A15 Mo3Si (space group Pm-3n) was studied in PET-OMat-S (machine-learned potential), where its bulk modulus equals 243 GPa.

Within PBE+D3(BJ), ScNbP2I2 (space group Pm) is found to have a volume of 27 Å³ per atom.

Within PET-OMat-S (machine-learned potential), Al$_6$PNAs$_4$ (space group Pmm2, orthorhombic) is found to have a formation energy of -0.5 eV per atom.

CdBe$_4$S$_3$Se$_2$ (space group R3m, rhombohedral) was studied in GGA-PBEsol, where its calculated band gap equals 2.1 eV.

CdSn$_5$O$_6$ (space group Cm, monoclinic) was studied in MACE-MPA-0+D3(BJ) (machine-learned potential) (remark: without LO-TO splitting), where its highest zone-center phonon equals 455 cm⁻¹.

Ag3Cu3Sn2 (space group Pmm2) was studied in GGA-PBEsol (remark: without LO-TO splitting), where its highest zone-center phonon equals 187 cm⁻¹.

Within GGA-PBEsol, TiGeSi (space group F222, orthorhombic) is found to have a volume of 15 Å³ per atom.

In the lab, Sb (R-3m) shows a volume of 30.14 Å³/atom (diffraction). Within GGA-PBEsol, rhombohedral Sb is found to have a volume of 30 Å³ per atom.

Within DFT-LDA, LaSi$_2$NbO$_8$ (space group I-4m2, tetragonal) (biaxial ε$_∥$ = +2.4%, (100) plane) is found to have a calculated band gap of 2.0 eV.

GeGa$_2$S$_4$ (space group R-3m, rhombohedral) (at 2 GPa) was studied in DFT-LDA, where its volume equals 18 Å³ per atom.

ordered Ba$_{0.5}$Sr$_{0.5}$HfO$_3$ (space group Cmmm, orthorhombic) was studied in GGA-PBEsol, where its electron effective mass equals 0.47 electron masses.

MgZnSi2O6 (space group R3) was studied in rigid-ion Morse (force field) (remark: without LO-TO splitting), where its highest zone-center phonon equals 920 cm⁻¹.

Within r2SCAN meta-GGA, Cs$_3$VGe$_2$O$_7$ (space group C2/c, monoclinic) is found to have a calculated gap between filled and empty bands at the mesh's k-points, which can be wider than the band gap (0 if under 0.1 eV) of 1.64 eV.

Within SCAN, Y$_2$SSe$_2$ (space group P-6m2, hexagonal) is found to have an electron effective mass of 0.81 electron masses.

Experiment gives BN (F-43m) a volume of 5.91 Å³/atom (diffraction). Within GGA-PBEsol, w-BN (space group P6$_3$mc, hexagonal) is found to have a volume of 6 Å³ per atom.

Experiment gives unstrained LaFeO3 (perovskite, Pnma) a density of 6.631 g/cm³ (from unit-cell volume). Within GGA-PBE, rhombohedral LaFeO$_3$ (biaxial ε$_∥$ = -4.5%, (0001) plane) is found to have a lattice constant a of 5.369 Å, a lattice constant c of 13.65 Å, a density of 7.096 g/cm³, a mean distance to the nearest neighbour of 2.032 Å, a shortest distance from La to its first shell of neighbours of 2.362 Å and a longest distance from La to its first shell of neighbours of 2.362 Å.

Nb$_2$WRuO$_8$ (space group Pmmm, orthorhombic) was studied in GGA-PBEsol, where its density of states within about 0.4 eV of the Fermi level equals 0.439 states/eV per atom.

As measured, Si0.5Ge0.5 (alloy, amorphous) has an optical gap of 1.45 eV (film, hydrogenated a-Si,Ge:H, about 50 at.% Ge, glow discharge, Tauc plot). Within r2SCAN meta-GGA, 2H-Si$_{0.5}$Ge$_{0.5}$ is found to have a calculated band gap of 0.7 eV.

Within GGA-PBEsol, Hg$_2$B$_2$O$_5$ (space group P-1, triclinic) (remark: doubtful) is found to have a hole mass (harmonic mean over directions) of 3.360 m_e.

As measured, NiSi2 (Fm-3m) has a volume of 13.17 Å³/atom (diffraction). fluorite-type NiSi$_2$ was studied in GGA-PBEsol, where its volume equals 13 Å³ per atom.

Ba$_2$AlNbO$_6$ (space group Fm-3m, cubic) was studied in PBE+D3(BJ), where its shear modulus (Hill average) equals 100.5 GPa, its Young's modulus (Hill average) equals 250.9 GPa, its Poisson's ratio (Hill average) equals 0.248, its longitudinal speed of sound in a polycrystal equals 6.832 km/s and its transverse speed of sound in a polycrystal equals 3.956 km/s.

Within PET-OMat-S (machine-learned potential), Hf$_2$Ti$_2$CrC$_5$ (space group R-3m, rhombohedral) (biaxial ε$_∥$ = +2%, (0001) plane) is found to have an energy relative to the unstrained cell of 12.69 meV/atom and a mean in-plane stress, positive in tension of 9.230 GPa.

MgAg2SiTe4 (space group I-4) was studied in GGA-PBEsol, where its formation energy equals -0.2 eV per atom.

WTiO4 (space group Pmmm) was studied in GGA-PBEsol, where its volume equals 11 Å³ per atom.

R8 Si (space group R-3) was studied in GFN1-xTB (tight binding), where its elastic constant C44 equals 45.84 GPa.

Experiment gives SiO2 (amorphous) a longitudinal speed of sound of 5.96 km/s (typical value for silica optical fibre). Experiment gives SiO2 (amorphous, fused silica) a transverse speed of sound of 3763 m/s. Experiment gives SiO2 (amorphous, vitreous) a Poisson's ratio of 0.17 (298 K). Experiment gives SiO2 (quartz, P3121) a Debye temperature of 586 K (single crystal). SiO$_2$ (space group R32, rhombohedral) was studied in PET-OMat-S (machine-learned potential), where its elastic constant C44 equals 41.36 GPa, its Poisson's ratio (Hill average) equals 0.313, its longitudinal speed of sound in a polycrystal equals 7.080 km/s, its transverse speed of sound in a polycrystal equals 3.695 km/s and its elastic Debye temperature equals 484.4 K.

Within MACE-MPA-0 (machine-learned potential), SiNb2N3 (space group P-3m1) is found to have a bulk modulus of 290 GPa.

Within GGA-PBEsol, SrPtSb (space group P-6m2, hexagonal) (remark: without LO-TO splitting) is found to have a highest zone-center phonon of 192 cm⁻¹.

ScZr$_2$C$_3$ (space group I4/mmm, tetragonal) was studied in DFT-LDA, where its volume equals 12 Å³ per atom.

As measured, unstrained CrF2 (distorted rutile, P21/c) has an ordered moment of 3.96 μB (for Cr). Within HSEsol, CrF$_2$ (space group P2$_1$/c, monoclinic) (ε_[100] = +2.25%, uniaxial) is found to have a largest spin moment on one atom of 3.776 μB.

Within SevenNet-0+D3(BJ) (machine-learned potential), ordered In$_{0.25}$Ga$_{0.75}$Te$_{0.5}$Se$_{0.5}$ (space group P3m1, trigonal) (biaxial ε$_∥$ = -2.4%, (0001) plane) is found to have a volume of 27 Å³ per atom.

Within r2SCAN meta-GGA, NaSb (space group P2$_1$/c, monoclinic) (biaxial ε$_∥$ = -1.6%, (100) plane) is found to have a hole mass (harmonic mean over directions) of 0.852 m_e, an energy relative to the unstrained cell of 2.454 meV/atom and a mean in-plane stress, positive in tension of -0.848 GPa.